Calculated properties

Task: estimate the vdW-DF-C09 result for Ta2PbBaO6 (Cmmm).
Answer: density of electronic states g(E) within roughly 0.4 eV on either side of the Fermi level 0.348 states/eV per atom

Task: estimate the r2SCAN+rVV10 result for InCo2Hf2 (P4/mbm).
Answer: volume per atom 16.3 Å^3/atom

Q: What does HSE06 hybrid DFT give for Ca8BiSbTe4Br2 (C222) (remark: doubtful: it includes the strain energy of another functional's geometry)?
A: The Ca4BiTe2Br–Ca4SbTe2Br mixing energy (Cccm endmembers as reference) is 0.037 meV/atom.

Task: estimate the mBEEF result for neutral V_Te (site 4 of 5) in Zn2Hg2CdTe5 (Cm) (30 atoms per supercell, pure elements as reference) (remark: doubtful: it includes the strain energy of another functional's geometry).
Answer: formation energy E_f 1.84 eV

Task: estimate the HSE06 hybrid DFT result for the Ru3Sc3Ge2Si (10-10) surface (P-62m) (thickness t = 17.9 Å).
Answer: calculated band gap 0.00 eV

Q: What does r2SCAN+D3(BJ)-ATM give for Ga2Mo2C (P6_3/mmc)?
A: The density of electronic states g(E) within roughly 0.4 eV on either side of the Fermi level is 0.396 states/eV per atom.

Q: What does r2SCAN meta-GGA give for the Ir2BaB2 (101) surface (I4/mmm) (thickness t = 11.1 Å)?
A: The avg. NN distance rNN is 2.252 Å, the slab thickness d between the centres of the outermost atoms is 9.881 Å and the shortest interatomic distance is 1.985 Å.

Task: estimate the PBEsol+DMFT result for CoFe2Mn3 (Cmm2).
Answer: long-time d-shell moment in the paramagnet (maximum over sites) 1.691 Bohr magnetons and maximum instantaneous local moment of a d shell 2.547 Bohr magnetons

Task: estimate the HISS result for Fe_Mo in orthorhombic molybdenum trioxide (12.5% Fe doping).
Answer: calculated largest spacing between adjacent energy levels near the Fermi level 3.131 eV, calculated gap between the highest occupied and lowest unoccupied levels 3.131 eV, M_tot per cell 2 Bohr magnetons and largest atomic spin magnetic moment 1.870 Bohr magnetons
In the lab, undoped MoO3 (orthorhombic, Pnma) shows a band gap of 3.03 eV (powder, UV-vis diffuse reflectance).

Q: What does HISS give for the (110) surface of Pd2Si (Fm-3m) (12.0 Å film)?
A: The calculated band gap is 0.00 eV.
In the lab, bulk Pd2Si (P-62m) shows a band gap of 0 eV (a metal, no gap).

Task: estimate the HSE06 hybrid DFT result for Ti_Ta (site 1 of 4) in Ta2CN (P-6m2) (4.17% Ti doping).
Answer: density of electronic states g(E) within roughly 0.4 eV on either side of the Fermi level 0.432 states/eV per atom

Task: estimate the DFT-LDA result for neutral Ca_i in NbCa5N4F2 (Amm2) (periodic cell with 36 atoms).
Answer: density of electronic states g(E) within roughly 0.4 eV on either side of the Fermi level 0.183 states/eV per atom

Q: What does HSE06+D3 give for a sheet of PoHgSe2 (C2/m) (2 layers)?
A: The ionization potential (IP) is 5.24 eV.

Task: estimate the r2SCAN0 result for Co_Cr in CrScNa2O4 (P2/m) (1 out of 4).
Answer: calculated gap between the highest occupied and lowest unoccupied levels 3.869 eV, M_tot per cell 13 Bohr magnetons and largest atomic spin magnetic moment 3.248 Bohr magnetons

Task: estimate the WC result for the InAuAg2 (11-20) surface (P3m1) (thickness t = 6.0 Å).
Answer: electron work function 4.29 eV

Task: estimate the r2SCAN meta-GGA result for a thin film exposing the (100) face of IrLa3 (thickness ~11 Å, Y replacing the outermost La atoms).
Answer: electron work function 3.03 eV